DFT results

* Au4In3Sb3 in P3m1, (0001)-plane biaxial strain: +2%, cell clamped out of plane: DFT-PBEsol electronic density of states near the Fermi level (within about 0.2 eV) 0.388 states/eV per atom, elastic strain energy 9.955 meV/atom, mean in-plane stress σ_∥ (positive = tensile) 3.237 GPa
* UMn2Ge2 in I4/mmm, under biaxial strain of +3.6% in the (001) plane: DFT-r2SCAN net magnetization 2.11 Bohr magnetons per atom; vs expt.: UMn2Ge2 (I4/mmm): net moment 1.2 μB/atom (roughly, at a low temperature, by pulsed-field magnetisation, on a single crystal)
* Ni12AlSi3 in P4/mmm, +3% uniaxial strain along [001]: DFT-PBEsol electronic density of states near the Fermi level (within about 0.4 eV) 0.814 states/eV per atom, elastic strain energy 6.034 meV/atom, uniaxial tensile stress (negative in compression) 6.450 GPa
* Sn2BiNbO6 in R3, [11-20] axis strained uniaxially by +1.5%: r²SCAN+rVV10 (remark: doubtful) electron band mass 1.04 m_0